DFT results

## C3 N2 Zr8 [C2/m], H in an interstitial position
r²SCAN results
binding energy of an extra hydrogen atom to the host lattice: 0.77 eV
volume change on inserting one H atom: -1.4 Å³
change in total magnetic moment of the cell on adding one H atom: 0.00 μ_B

## In2 Sb1 Se1 [I4$_{1}$/amd]
r2SCAN+rVV10 results
elongation of the equilibrium crystal habit: 1
degree of flatness of the equilibrium particle shape: 1.17
fraction of the Wulff shape covered by the predominant {hkl} family: 32 %
Wulff-averaged surface energy: 0.52 J/m2
formation energy E$_{f}$ of 5 nm NPs: -0.257 eV/atom
sphericity (Wulff construction): 0.90

## Cs2 Sb3 Te6 [C2/m]
r2SCAN+rVV10 results
magnetic moment: 0.00 μB per atom

## Cu3 I6 Mn1 O18 [P$\bar{1}$]
r²SCAN results
D$_{calc}$: 5.28 g/cm³
energy relative to the most stable decomposition products: 123 meV per atom
crystal binding energy relative to isolated atoms: 3.07 eV/atom
DOS at E$_{F}$: 0.22 per eV per atom

## C3 N1 Sc8(10$\bar{1}$7) surface [R$\bar{3}$m]
r²SCAN results
γ$_{surf}$: 1.70 J/m2

## Mn$_{2}$As (manganese arsenide) [P4/nmm]
r²SCAN results
cell volume per atom: 15.7 A^3/atom
lab value: volume 14.86 Å³/atom (diffraction)

## Ca$_{2}$V$_{2}$O$_{7}$ (calcium vanadium oxide) [P$\bar{1}$], (001)-oriented surface
band alignment (HSE06, as a correction to r2SCAN) results
remark: about 0.3 eV more on a face of like energy
HSE06 valence band offset (hole barrier) from cubic SiC: 1.32 eV

## pseudobrookite-type Al$_{2}$TiO$_{5}$
r²SCAN results
elongation of the equilibrium crystal habit: 1.13
degree of flatness of the equilibrium particle shape: 1.14
fraction of the Wulff shape covered by the predominant {hkl} family: 65 %
Wulff-averaged surface energy: 1.07 J/m2
formation energy E$_{f}$ of 5 nm NPs: -3.195 eV/atom
sphericity (Wulff construction): 0.836